First-principles data

r2SCAN predicts that a (0001) slab of GaAlO₃ (gallium aluminum oxide) (around 9 Å in thickness) has an electron affinity of 2.72 eV. PBEsol gives SrPbF₄ (strontium lead fluoride) (R3̄m, No. 166) an energy of formation of -3.16 eV/atom. PET-MAD-S 1.6 (machine-learned potential) predicts that a sheet of ZrTeSe (remark: doubtful: the cell and its end members may not have kept one structure) has an energy of mixing from ZrTe2 and ZrSe2 as such sheets of 5.996 meV/atom. SevenNet-l3i5 (machine-learned potential) predicts that the neutral Si vacancy in ZrSiO₄ (zirconium silicate) (F4̄3m, No. 216) (24-atom supercell, referenced to the pure elements) has a defect formation energy of 13.87 eV. PBE predicts that the 1T-platinum ditelluride (112̄0) surface (film 6.1 angstroms in thickness) has a work function of 4.50 eV. In the lab, PtTe2 (1T, P-3m1) shows a work function of 4.65 eV (single crystal, (001) face, ultraviolet photoelectron spectroscopy). RPBE+D3 predicts that a (110)-oriented surface of Al-Cu compound AlCu (P4/mmm, No. 123) (film 4.0 angstroms in thickness) has a density of states within about 0.2 eV of the Fermi level of 0.350 states/eV per atom. PBEsol+D3(BJ) gives Al4InAs3Sb2 (Cm) a hole mass (harmonic mean over directions) of 0.182 m_e and an energy of mixing from In5As3Sb2 and Al5As3Sb2 in the Cm structure of 8.084 meV/atom. PBE+D3 gives a two-dimensional crystal of BiSbTe₃ (P2/m, No. 10) (3-layer-thick film) an electron affinity of 4.39 eV. r2SCAN gives a neutral H interstitial in Mo-Al compound MoAl₅ (P6₃22, No. 182) (calculated in a cell of 36 atoms) a density of states within about 0.4 eV of the Fermi level of 0.192 states/eV per atom. PBEsol predicts that an O-on-F substitution (site 5 of 6) in NaAgF₂ (sodium silver fluoride) (Pm, No. 6) (O doping level: 8.33%) has a lattice constant a of 5.673 Å, a lattice constant b of 3.272 Å, a lattice constant c of 8.628 Å, a mean distance from the doped site to its 6 nearest neighbours of 2.294 Å and a change in volume per atom of -0.487 %. PBE predicts that a two-dimensional crystal of HfZr₂Se₅Te (Cm, No. 8) (1L nanosheet) (remark: doubtful: the average over energy may be far from the value at the Fermi level itself, and can even change the other way) has a density of states within about 0.2 eV of the Fermi level of 0.120 states/eV per atom. revPBE gives HfTiZr₂Nb₂N₆ (Amm2, No. 38) a volume of 11.4 Å³/atom. LDA gives Sc₂AlGaO₆ (scandium aluminum gallium oxide) (R3, No. 146) a volume of 9.9 Å³/atom. PBEsol gives InGaSb₂ (indium gallium antimonide) (P3m1, No. 156) a bulk modulus of 47 GPa. HSE06@PBE gives TaNbO₅ (tantalum niobium oxide) (Cm, No. 8) a computed smallest direct gap of 4.751 eV. vdW-DF-cx gives a sheet of ZrNCl (R-3m) (1 layer) a computed band gap of 1.89 eV. In experiments on bulk ZrNCl (R-3m), the band gap is 2.5 eV. r2SCAN gives NaLiH₂ (sodium lithium hydride) (P4/mmm, No. 123) a mean electronic relative permittivity of 3.189. PBE+D3 gives the (100) surface of InGaAlSb3 (Imm2) (4.4 Å film) an electron affinity of 3.64 eV. revPBE gives the tetragonal chromium monoboride (110) surface (film 6.1 angstroms in thickness) (remark: doubtful) a surface energy of 2.89 J/m2. PBEsol gives the (110) surface of chalcopyrite AgGaS2 (I-42d) (6.0 Å film) an ionization energy of 6.03 eV. GFN1-xTB (tight binding) predicts that Ge₇C (P4̄3m, No. 215) has a density of states within about 0.4 eV of the Fermi level of 0.134 states/eV per atom, a shear modulus (Hill average) of 36.51 GPa, a Young's modulus (Hill average) of 95.65 GPa, a highest zone-centre vibration of the computed cell of 311.0 cm⁻¹, an energy of mixing from C and Ge in the Fd-3m structure of 428.7 meV/atom and a Poisson's ratio (Hill average) of 0.310. PBEsol predicts that a (110)-oriented surface of Fe₃Al (triiron aluminide) (Fm3̄m, No. 225) (film 4.0 angstroms in thickness) has a mean distance to the nearest neighbour of 2.382 Å, a distance between the film's outermost nuclei of 2.323 Å and a shortest distance between two atoms of 2.333 Å. PBE predicts that a two-dimensional crystal of LuLaTe₆ (lutetium lanthanum telluride) has a lattice constant a of 4.368 Å and a height between the outermost atoms of 9.306 Å. PBEsol predicts that the neutral Hf vacancy in HfTiSi₄ (hafnium titanium silicide) (F222, No. 22) (36-atom supercell, referenced to the pure elements) has a defect formation energy of 3.94 eV.